GaAlPt₁₂Hf₂ (space group I4/mmm, #139) by r²SCAN → electronic DOS in a window of about ±0.4 eV centered on the Fermi energy 0.465 states/eV per atom, ΔH_mix relative to HfPt₆Ga (P4/mmm) and HfPt₆Al (P4/mmm) 0.597 meV per atom
Au₅Sc (space group P6̄2m, #189) by GGA-PBEsol → electronic DOS in a window of about ±0.4 eV centered on the Fermi energy 0.492 states/eV per atom
Zn₂SnCs₂Te₄ (space group C2/m, #12) by N12-SX → theoretical electronic band gap 0.98 eV
PbSnTe2, (11-20) film, about 9 Å thick ({110} on the underlying cubic axes), with S for the outermost Te by r²SCAN → ionization energy 4.51 eV
ScSb (scandium antimonide) (space group P6₃/mmc, #194) by GGA-PBEsol → mean atomic volume 24.7 Å3/atom [experiment: ScSb (Fm-3m): volume = 25.14 Å³/atom (diffraction)]
Al₂InAsSb₂ (010) surface (space group Imm2, #44), 12.9 Å slab by GGA-PBEsol → ionization energy 4.90 eV
GaV₂, (110)-oriented slab, thickness of about 11 Å, with substitution of the outermost Ga by Al by DFT-LDA → magnetization M 0.18 Bohr magnetons per atom
SnSi15 (space group P3m1), neutral Si vacancy (site 5 of 15), 64-atom cell by DFT-LDA → electronic DOS in a window of about ±0.4 eV centered on the Fermi energy 0.105 states/eV per atom